Computed values

Ti-W-Co compound Ti4WCo3 (space group P4/mmm) | HSEsol | lowest optical phonon at the zone centre (negative if imaginary) 75.70 cm⁻¹
Zr-Nb-Au compound Zr5NbAu2 (space group P-4m2) | BEEF-vdW | calculated band gap 0.00 eV
Ba-Pd compound Ba2Pd (space group I4/mmm), on the lattice of Sr2Pd | r2SCAN meta-GGA | lowest optical phonon at the zone centre (negative if imaginary) 39.06 cm⁻¹
ordered Sr2Mg0.5Cd0.5PAs (space group Pm) | HSE06 hybrid DFT | calculated band gap 1.60 eV
TaTiVN3 (space group P3) | r2SCAN meta-GGA | resistivity from phonons at 300 K (in the basal plane) 40.75 μΩ cm | resistivity from phonons at 300 K (along c) 30.25 μΩ cm | electron-phonon coupling constant λ 0.336 | electrons' mean free path at 300 K 7.221 nm
In2Ga2AlSb5 (space group I-4m2) | sX-LDA | calculated band gap 0.33 eV
Pb5Au2O8 (lead gold oxide) (space group I4/mmm) | MACE-MPA-0 (machine-learned potential) (remark: without LO-TO splitting) | top optical phonon 466 cm⁻¹
Zr-Ru-Al compound ZrRu4Al3 (space group P4/mmm) | DFT (PBEsol) | bulk modulus 212 GPa
Ti-Au-Al compound TiAuAl (space group Immm) | SCAN (remark: doubtful: it includes the strain energy of another functional's geometry) | energy of formation -0.68 eV per atom
InGaZnO4 (indium gallium zinc oxide) (space group R3m), -1% biaxial strain in the (0001) plane | r2SCAN meta-GGA | strain normal to the (0001) plane 0.950 %
PbTe (space group P63/mmc), +2.4% biaxial strain in the (11-20) plane | revTPSS | energy relative to the unstrained cell 7.519 meV/atom | mean in-plane stress, positive in tension 1.477 GPa
HfO2 (hafnium oxide) (space group Pbca) | DFT (PBEsol) | volume 13.0 Å³ per atom [experimental value: volume 11.04 Å³/atom (diffraction)]
NaInSnO4 (sodium indium tin oxide) (space group I-4) | DFT-LDA | calculated band gap 1.83 eV
B2PN (space group Amm2) | GFN1-xTB (tight binding) (remark: doubtful: it relaxed to a cell whose proportions differ from the given one's by over 8%) | volume 11.8 Å³ per atom
ordered Ba0.25Ca0.75Si2 (space group R32) | HSE06 hybrid DFT | transverse speed of sound in a polycrystal 3.172 km/s | elastic Debye temperature 374.1 K
Ba6S5Te (space group C2/m) | r2SCAN meta-GGA | volume 34.9 Å³ per atom
famatinite Cu3SbS4 (space group I-42m) | DFT-LDA (remark: doubtful: it includes the strain energy of another functional's geometry) | energy of formation -0.33 eV per atom [experimental value: formation enthalpy -248 kJ/mol (powder, 298 K, EMF)]
LiSr4B3N6 (space group Im-3m) | r2SCAN+SOC | volume 14.7 Å³ per atom [experimental value: volume 14.80 Å³/atom (diffraction)]
La-Au-In compound LaAu2In2 (space group I4/mmm) | DFT (PBEsol) | bulk modulus 91 GPa
NiPd3O4 (nickel palladium oxide) (space group Fmmm) | DFT-LDA (remark: doubtful: it includes the strain energy of another functional's geometry) | energy of mixing from PdO and NiO in the P42/mmc structure 11.36 meV/atom
V3C2Si (space group P6_3/mmc) | PET-MAD-S 1.6 (machine-learned potential) | shear modulus (Hill average) 140.1 GPa | Young's modulus (Hill average) 344.8 GPa | elastic constant C11 379.4 GPa | elastic constant C12 110.1 GPa | elastic constant C13 135.6 GPa | elastic constant C33 401.2 GPa
RbScO2 (rubidium scandium oxide) (space group I-42d), at 3 GPa | DFT-LDA (remark: doubtful: it includes the strain energy of another functional's geometry) | enthalpy relative to the P63/mmc structure 145.9 meV/atom
NaLaVO4 (sodium lanthanum vanadium oxide) (space group P4/nmm), -1.5% uniaxial strain along [001] | r2SCAN meta-GGA (remark: not the ground state) | lowest optical phonon at the zone centre (negative if imaginary) 68.14 cm⁻¹
Hf-Zn compound HfZn (space group P4/mmm), on the lattice of TiZn | HSE06 hybrid DFT | density of states within about 0.2 eV of the Fermi level 0.579 states/eV per atom | mean Fermi velocity 5.625 10⁵ m/s
ordered AlP0.5As0.25Sb0.25 (space group I-42m) | GFN1-xTB (tight binding) | elastic constant C44 37.03 GPa | Poisson's ratio (Hill average) 0.314 | Vickers hardness (empirical estimate) 4.481 GPa | longitudinal speed of sound in a polycrystal 5.640 km/s | transverse speed of sound in a polycrystal 2.940 km/s | elastic Debye temperature 348.7 K
ScCoIr2B2 (scandium cobalt iridium boride) (space group Cccm) | r2SCAN meta-GGA | density of states within about 0.4 eV of the Fermi level 0.405 states/eV per atom | highest zone-centre vibration of the computed cell 832.9 cm⁻¹
ordered Ga0.2Al0.8P (space group I-4), -1.6% biaxial strain in the (001) plane | BEEF-vdW | calculated band gap 1.74 eV
BeO (beryllium oxide) (space group Pm-3n) | PET-OMAD-S (machine-learned potential) | bulk modulus 170 GPa [experimental value: BeO (bromellite, wurtzite, P63mc): bulk modulus 212 GPa (assuming K' = 4)]
Ti3InO (space group Cmmm) | DFT (PBEsol) | resistivity at 300 K 57.4 μΩ cm
Ca3InN (calcium indium nitride) (space group Pm-3m) | DFT (PBEsol) | lowest optical phonon at the zone centre (negative if imaginary) 107.2 cm⁻¹ | electrons' mean free path at 300 K 5.920 nm
PdAu2In (space group F-43m) | PBEsol+DMFT | largest lasting moment of a d shell in the paramagnet 0.018 μB | largest instantaneous moment of a d shell 0.634 μB | mass enhancement of the quasiparticles 1.008
Ba-Au-Sn compound BaAuSn (space group P-6m2) | HSE06 hybrid DFT | calculated band gap 0.00 eV